DFT results

crystal, symmetry, case, observed, functional, remark, result
SrCu2O2, I41/amd, -, -, rev-vdW-DF2, -, ΔEf -1.51 eV per atom
monoclinic boron sulfide, -, -, -, HSE06, -, unit cell dimension a 4.740 angstrom; b-axis lattice constant 10.892 angstrom; lattice parameter c 19.351 angstrom; angle between the a and c axes 92.08 deg
tetragonal cesium superoxide, -, -, volume 24.55 Å³/atom (diffraction), HSEsol, -, mean atomic volume 22.8 A^3/atom
chalcopyrite zinc tin arsenide, -, -, "a = 5.852, c = 11.705 Å (tetragonal)", RPBE, -, unit cell dimension a 6.006 angstrom; lattice parameter c 12.044 angstrom
huntite-type gadolinium iron borate, -, -, -, vdW-DF-cx, -, spin moment at the Gd site 6.81 Bohr magnetons; spin moment at the Fe site 3.76 Bohr magnetons
Ba2SmInTe5, Cmc21, on the r2SCAN+rVV10 structure, -, G₀W₀@r²SCAN, 4f levels left out, calculated minimum direct band gap 1.73 eV
orthorhombic lithium gallate, Pna21, with r2SCAN cell and atomic positions, band gap 5.2 eV, r²SCAN with spin-orbit coupling, -, calculated band gap Eg 3.97 eV
monoclinic zinc diarsenide, -, -, volume 23.29 Å³/atom (diffraction), LDA, -, mean atomic volume 22.2 A^3/atom
1T-zirconium diselenide, -, -, band gap 1.2 eV (1T), BEEF-vdW, -, calculated band gap Eg 0.48 eV
α-lithium orthoborate, -, -, -, r²SCAN0, -, ΔEf -2.46 eV per atom
VCl3, R-3, -, volume 22.62 Å³/atom (diffraction), B3LYP, -, mean atomic volume 42.7 A^3/atom
rhombohedral cuprous chromite, R-3m, -, -, r²SCAN+D3, in its own antiferromagnetic order, net spin moment 0.00 μ_B/atom
cubic cobalt triphosphide, Im-3, -, "a = 7.707 Å (skutterudite, 298 K)", r²SCAN0, -, unit cell dimension a 7.647 angstrom
monoclinic GdNO5H2, P21, -, -, PBE, -, unit cell dimension a 6.480 angstrom; b-axis lattice constant 3.758 angstrom; lattice parameter c 7.920 angstrom; angle between the a and c axes 95.54 deg
calcite-type GaBO3, R-3c, -, "volume 8.53 Å³/atom (100 K, diffraction)", AM05, -, mean atomic volume 8.7 A^3/atom
monoclinic potassium trimolybdate, C2/c, -, -, PBEsol, -, ΔEf -2.09 eV per atom
orthorhombic CsScSe2O6, Pnma, -, "volume 17.12 Å³/atom (298 K, diffraction)", r2SCAN, -, mean atomic volume 17.4 A^3/atom
spinel zinc manganite, -, -, volume 10.80 Å³/atom (diffraction), r²SCAN+D4, -, mean atomic volume 11.0 A^3/atom
cubic ruthenium titanium silicide Ru2TiSi, Fm-3m, -, -, rVV10, -, ΔEf -0.81 eV per atom
rock-salt CaTe, Fm-3m, -, -, HSE06+D3, -, aggregate shear modulus 29.4 GPa; effective isotropic Young modulus Y 72.4 GPa; isotropic Poisson ratio ν 0.231; single-crystal elastic constant C11 110 GPa; single-crystal elastic constant C12 12.1 GPa; single-crystal elastic constant C13 12.1 GPa
B2 cesium chloride, -, r2SCAN+rVV10 optimized structure, band gap 8.3 eV, TASK, -, calculated minimum direct band gap 7.52 eV
rocksalt silver bromide, Fm-3m, -, "AgBr (phase not stated): smallest direct gap 4.44 eV (4.2 K, exciton peak plus binding energy, optical absorption)", MS2, -, calculated minimum direct band gap 3.06 eV
zincblende indium phosphide, -, -, "zone-centre TO phonon 308 cm⁻¹ (single crystal, 298 K, Raman scattering)", "PET-MAD, harmonic, on a structure that the potential relaxed and DFT didn't", -, TO phonon frequency at Γ 292 1/cm
Ba6BiB3S12, P21/c, -, -, vdW-DF-cx, -, unit cell dimension a 12.795 angstrom; b-axis lattice constant 20.982 angstrom; lattice parameter c 8.254 angstrom; angle between the a and c axes 101.33 deg